Computed values

Within rigid-ion Morse (force field), high-temperature clinoenstatite (MgSiO₃) is found to have a volume of 11.0 Å³ per atom. Experimentally, MgSiO3 (Pbca) has a volume of 10.43 Å³/atom (diffraction).
CsTmNiTe₃ [Cmcm] was studied in PBE, where its volume equals 34.6 Å³ per atom.
Ta₃NbC₄ [R3̄m] (+1.5% isotropic strain within the (0001) plane) was studied in LDA, where its volume equals 11.0 Å³ per atom.
Within PBEsol, PtPdNi₂Si₄ [Pm] (+0.75% [010] uniaxial strain) is found to have a volume of 13.3 Å³ per atom.
Within PBEsol, K₂ZnO₂ [Immm] is found to have a volume of 17.4 Å³ per atom.
NbCu₂ [P6₄22] (at 4.5 GPa) was studied in PET-MAD-S 1.6 (machine-learned potential), where its volume equals 13.8 Å³ per atom.
Ni5Cu3Al4 [P3m1] was studied in PBEsol, where its volume equals 11.6 Å³ per atom.
Al₂SiO₅ [C2/c] was studied in SevenNet-l3i5 (machine-learned potential), where its volume equals 8.7 Å³ per atom. Measurements on Al2SiO5 (P-1) find a volume of 9.17 Å³/atom (diffraction).
InAlPAs [R3m] was studied in GFN1-xTB (tight binding), where its volume equals 23.6 Å³ per atom.
NaLiV₂O₆ [C2/c] (+2% isotropic strain within the (001) plane) was studied in PET-OMat-S (machine-learned potential), where its volume equals 14.9 Å³ per atom. In the lab, unstrained NaLiV2O6 (C2/c) shows a volume of 13.27 Å³/atom (diffraction).
Zn2Cd4SeTe5 [Pmm2] (+1.6% biaxial strain in the (010) plane) was studied in r2SCAN, where its volume equals 32.4 Å³ per atom.
CuAu-I ordered InGaAs2 [P-4m2] was studied in PET-OMAD-S (machine-learned potential), where its volume equals 25.4 Å³ per atom.